First-principles data

[TPSS] Cu2 Fe1 Rh1 [P4/mmm, tetragonal]: magnetic moment = 0.96 Bohr magnetons per atom
[HSE06] Cd3 Mn1 S3 Se1 [Amm2, orthorhombic]: strong-absorption onset (α = 10 μm⁻¹) = 3.432 eV, spectral reflectance at 589 nm = 20.28 %, refractive index at a wavelength of 589 nm = 2.637, extinction coefficient k at 589 nm = 0.054, refractive index at a wavelength of 193 nm = 2.516, extinction coefficient k at 193 nm = 1.235
[r2SCAN] F4 O1 W1 [C2/c, monoclinic], same cell size and shape as ReOF₄: calculated direct gap Eg,dir = 4.891 eV
[PBEsol] Cd3Y3RhCuZn [P-62c]: calculated band-gap energy = 0.00 eV
[PBEsol] ZrNi4Zn2Ge [P4/mmm]: E_f = -0.32 eV/atom
[r2SCAN] Co1 Cs2 O6 Rb1 [Fm3̄m, cubic] (remark: doubtful): mean atomic volume = 19.1 Å^3/atom
[r2SCAN] V3Se2Te4 [P3m1], no spin: N(E) within ~0.2 eV of EF = 1.145 states/eV per atom
[optB88-vdW] Au2 Cu1 [Cmmm, orthorhombic] (remark: doubtful: it includes the strain energy of another functional's geometry): E_f = 0.00 eV/atom
[r2SCAN] F6 Hf1 Li2 [P3̄1m, trigonal], at p = 9 GPa: mean atomic volume = 9.8 Å^3/atom [measured: F6 Hf1 Li2 (P-31m) at ambient pressure: volume 11.06 Å³/atom (293 K, diffraction)]
[GAM] Hg1 Se1 Sn2 Te2 [I4/mmm, tetragonal]: mean atomic volume = 35.4 Å^3/atom
[r2SCAN] ScInS2 [P63/mmc]: E_f = -1.54 eV/atom
[r²SCAN+D3(BJ)] D03 Cu₃Al: N(E) within ~0.2 eV of EF = 0.254 states/eV per atom, mean Fermi velocity ⟨vF⟩ = 12.30 10⁵ m/s
[HSE06] Br1 F2 I3 Na2 [I4mm, tetragonal]: calculated direct gap Eg,dir = 1.948 eV
[r2SCAN] Hf4NbFe5 [P4/mmm], spins alternating (100) planes: N(E) within ~0.4 eV of EF = 0.494 states/eV per atom, maximum local spin moment = 1.330 μB
[HSE06+D3] Cl [Cmce, orthorhombic], under uniaxial strain of +1.5% in the [100] direction: a = 6.841 Å, mean nearest-neighbour distance = 1.971 Å, shortest Cl–neighbor distance in the first coordination shell = 1.971 Å, maximum first-shell Cl–neighbour separation r_max = 1.971 Å [measured: Cl (Cmce): a = 6.24, b = 4.48, c = 8.26 Å (113 K, diffraction, on the paper's own axes)]
[HISS] B1 Ga2 Mn2 Y2 [C2/m, monoclinic], (100)-plane biaxial strain: -1% (remark: doubtful: it relaxed to a cell whose proportions differ from the given one's by over 8%): mean atomic volume = 16.6 Å^3/atom